Formula & Symmetry & System & Theory & Remark & Result & measured \\
\hline
gamma-Nb4N3 & I4/mmm & - & r²SCAN & - & lattice constant a 4.395 Å; lattice constant c 8.615 Å; density 8.256 g/cm³; mean distance to the nearest neighbour 2.173 Å & a = 4.382, c = 8.632 Å (tetragonal ordered); NbN0.75 (alloy, tetragonal, I4/mmm): density = 8.32 g/cm³ (300 K, 42.9 at.% N) \\
orthorhombic NiSi (nickel silicide) & Pmmn, #59 & - & r²SCAN & - & lattice constant a 2.969 Å; lattice constant b 3.265 Å; lattice constant c 4.668 Å; density 6.367 g/cm³; mean distance to the nearest neighbour 2.333 Å & a = 3.021 Å (synchrotron powder XRD, on the paper's own axes); NiSi (B31 (MnP type), Pnma): density = 5.86 g/cm³ \\
orthorhombic ordered Sc$_{0.2}$In$_{0.4}$Ga$_{0.4}$N & Immm, #71 & - & r²SCAN & - & lattice constant a 3.142 Å; lattice constant b 4.540 Å; lattice constant c 15.69 Å; density 7.186 g/cm³; mean distance to the nearest neighbour 2.184 Å & - \\
monoclinic Ti$_4$SnS$_{10}$ (titanium tin sulfide) & C2/m, #12 & (001) in-plane biaxial strain of +1.2% & HSE06+D3 & - & lattice constant a 13.32 Å; lattice constant b 3.488 Å; lattice constant c 13.37 Å; density 3.373 g/cm³; mean distance to the nearest neighbour 2.403 Å; shortest distance from Ti to its first shell of neighbours 2.350 Å & - \\
CdInSbSe & R3m & - & PBEsol & - & lattice constant a 4.486 Å; lattice constant c 21.73 Å; density 5.629 g/cm³; mean distance to the nearest neighbour 2.697 Å & - \\
rhombohedral ordered Mg$_{0.25}$Cd$_{0.5}$Zn$_{0.25}$Te & R3m, #160 & (0001) in-plane biaxial strain of -1.5% & r²SCAN & - & lattice constant a 4.469 Å; lattice constant c 90.33 Å; density 5.260 g/cm³; mean distance to the nearest neighbour 2.742 Å; shortest distance from Cd to its first shell of neighbours 2.795 Å; longest distance from Cd to its first shell of neighbours 2.829 Å & - \\
FeCuSi & Cmcm & at 4 GPa & PBEsol & - & lattice constant a 3.906 Å; lattice constant b 6.774 Å; lattice constant c 4.939 Å; density 7.497 g/cm³; mean distance to the nearest neighbour 2.327 Å; shortest distance from Fe to its first shell of neighbours 2.470 Å & - \\
FeCoPd4Ni5 & Cm & +3% biaxial strain in the (001) plane & PBEsol & - & lattice constant a 13.49 Å; lattice constant b 3.757 Å; lattice constant c 5.606 Å; density 10.07 g/cm³; mean distance to the nearest neighbour 2.468 Å; shortest distance from Co to its first shell of neighbours 2.439 Å & - \\
tetragonal ordered MgHf$_{0.5}$Zr$_{0.5}$RhGa & P$\bar{4}$m2, #115 & ordering with P$\bar{4}$m2 symmetry, 33% of pairs unlike & r²SCAN & - & lattice constant a 4.684 Å; lattice constant c 6.442 Å; density 7.795 g/cm³; mean distance to the nearest neighbour 2.747 Å & - \\
tetragonal ordered SrZn$_2$Sn$_{0.25}$Ge$_{0.25}$Si$_{1.5}$ & I$\bar{4}$2m, #121 & under 7.5 GPa pressure & r²SCAN & - & lattice constant a 5.938 Å; lattice constant c 20.61 Å; density 5.637 g/cm³; mean distance to the nearest neighbour 2.581 Å; shortest distance from Zn to its first shell of neighbours 2.353 Å; longest distance from Zn to its first shell of neighbours 2.624 Å & - \\
orthorhombic Ta-Co-Ag compound TaCoAg & Cmcm, #63 & -0.8% uniaxial deformation along [010] & r²SCAN & - & lattice constant a 2.941 Å; lattice constant b 15.84 Å; lattice constant c 3.926 Å; density 12.63 g/cm³; mean distance to the nearest neighbour 2.515 Å; shortest distance from Ag to its first shell of neighbours 2.544 Å & - \\
triclinic PdO$_2$F$_2$ & P$\bar{1}$, #2 & (100) in-plane biaxial strain of +0.8% & r2SCAN+D3(BJ) & - & lattice constant a 4.650 Å; lattice constant b 5.445 Å; lattice constant c 5.696 Å; density 4.703 g/cm³; mean distance to the nearest neighbour 1.713 Å; shortest distance from O to its first shell of neighbours 1.292 Å & - \\
hexagonal NbCl$_5$ (niobium chloride) & P6$_3$/mmc, #194 & - & HSE06+D3 & doubtful: two programs disagree under rev-vdW-DF2 & lattice constant a 7.468 Å; lattice constant c 8.082 Å & - \\
KCdCrBr6 & P312 & - & HSE06 & - & lattice constant a 6.920 Å; lattice constant c 7.294 Å; density 3.748 g/cm³; mean distance to the nearest neighbour 2.643 Å; shortest distance from Br to its first shell of neighbours 2.523 Å; longest distance from Br to its first shell of neighbours 2.783 Å & - \\
CoCuAl5 & R3m & - & r²SCAN & - & lattice constant a 2.796 Å; lattice constant c 43.74 Å; density 4.331 g/cm³; mean distance to the nearest neighbour 2.546 Å & - \\
Y2Ga4ScAlN8 & Amm2 & -1% uniaxial strain along [001] & HSE06 & - & lattice constant a 6.850 Å; lattice constant b 6.768 Å; lattice constant c 9.007 Å; density 5.096 g/cm³; mean distance to the nearest neighbour 1.984 Å; shortest distance from Sc to its first shell of neighbours 2.028 Å & - \\
cubic Mg-Dy compound Mg$_3$Dy & Fm$\bar{3}$m, #225 & - & PBEsol & not the ground state & lattice constant a 7.290 Å; density 4.035 g/cm³; mean distance to the nearest neighbour 3.157 Å & a = 7.267 Å (BiF3 type, X-ray diffraction) \\
hexagonal close-packed Mg & - & (0001) in-plane biaxial strain of +1% & r²SCAN & - & lattice constant a 3.203 Å; longest distance from Mg to its first shell of neighbours 3.203 Å & unstrained Mg (hex, P63/mmc): a = 3.21 Å \\
monoclinic CuZnGaSe$_3$ (copper zinc gallium selenide) & Cm, #8 & - & r²SCAN & - & lattice constant a 6.893 Å; lattice constant b 11.96 Å; lattice constant c 6.875 Å; density 5.414 g/cm³; mean distance to the nearest neighbour 2.390 Å; β of the conventional cell 109.4 ° & - \\
Cu3AsTe4 & Pmn21 & +1.5% biaxial strain in the (001) plane & r²SCAN & - & lattice constant a 8.547 Å; lattice constant b 7.339 Å; lattice constant c 6.883 Å; density 5.969 g/cm³; mean distance to the nearest neighbour 2.572 Å; shortest distance from Te to its first shell of neighbours 2.549 Å & - \\
Ta3Ni4 & I4/mmm & - & r²SCAN & - & lattice constant a 3.145 Å; lattice constant c 19.41 Å; density 13.46 g/cm³; mean distance to the nearest neighbour 2.577 Å & - \\
Se2S & P21 & - & HSE06+D3 & - & lattice constant a 4.372 Å; lattice constant b 8.699 Å; lattice constant c 4.695 Å; density 3.534 g/cm³; mean distance to the nearest neighbour 2.200 Å; β of the conventional cell 89.92 ° & - \\
V2MoSe6 & P-1 & - & r2SCAN+rVV10 & - & lattice constant a 6.635 Å; lattice constant b 7.429 Å; lattice constant c 8.168 Å; density 6.080 g/cm³; mean distance to the nearest neighbour 2.440 Å & - \\
CaCr2S4 & P2/m & spins parallel & PBEsol & - & lattice constant a 5.986 Å; lattice constant b 3.564 Å; lattice constant c 6.569 Å; density 3.387 g/cm³; mean distance to the nearest neighbour 2.427 Å & - \\
monoclinic Sr-Ca-Pt-Li compound SrCa$_5$Pt$_3$Li$_3$ & Cm, #8 & under 1 GPa pressure & r²SCAN & - & lattice constant a 7.350 Å; lattice constant b 12.74 Å; lattice constant c 7.423 Å; density 4.529 g/cm³; mean distance to the nearest neighbour 2.745 Å; shortest distance from Li to its first shell of neighbours 2.429 Å & - \\
orthorhombic Mn-Co-Al compound Mn$_3$Co$_4$Al & Cmmm, #65 & (001) in-plane biaxial strain of +2.25% & PBEsol & - & lattice constant a 5.731 Å; lattice constant b 11.46 Å; lattice constant c 2.768 Å; density 7.813 g/cm³; mean distance to the nearest neighbour 2.443 Å; shortest distance from Mn to its first shell of neighbours 2.434 Å & - \\
TaCoIr & Pmmm & - & r²SCAN & - & lattice constant a 3.774 Å; lattice constant b 3.779 Å; lattice constant c 11.78 Å; density 17.08 g/cm³; mean distance to the nearest neighbour 2.640 Å & - \\
cubic SF$_6$ & Im$\bar{3}$m, #229 & under 6 GPa pressure & HSE06+D3 & - & lattice constant a 5.384 Å; density 3.108 g/cm³; mean distance to the nearest neighbour 1.552 Å & SF6 (phase not stated) at ambient pressure: density = 2.51 g/cm³ (solid) \\
Ga2B3N3P2 & I-4m2 & at 3 GPa & PBEsol & - & lattice constant a 2.871 Å; lattice constant c 23.90 Å; density 4.652 g/cm³; mean distance to the nearest neighbour 1.770 Å; shortest distance from B to its first shell of neighbours 1.649 Å; longest distance from B to its first shell of neighbours 1.862 Å & - \\
triclinic BiSb$_3$P$_4$S$_4$ & P1, #1 & - & rVV10 & - & lattice constant a 6.134 Å; lattice constant b 7.380 Å; lattice constant c 8.175 Å; density 4.207 g/cm³; mean distance to the nearest neighbour 2.307 Å & - \\
rhombohedral Cr$_2$HfVN$_4$ (chromium hafnium vanadium nitride) & R3m, #160 & - & PBEsol & - & lattice constant a 3.009 Å; lattice constant c 28.25 Å; density 8.762 g/cm³; mean distance to the nearest neighbour 2.072 Å & - \\
orthorhombic Ti-Al compound Ti$_5$Al & Cmmm, #65 & (001) in-plane biaxial strain of -1.6% & r²SCAN & - & lattice constant a 4.003 Å; lattice constant b 12.07 Å; lattice constant c 4.128 Å; density 4.434 g/cm³; mean distance to the nearest neighbour 2.829 Å; shortest distance from Ti to its first shell of neighbours 2.823 Å & - \\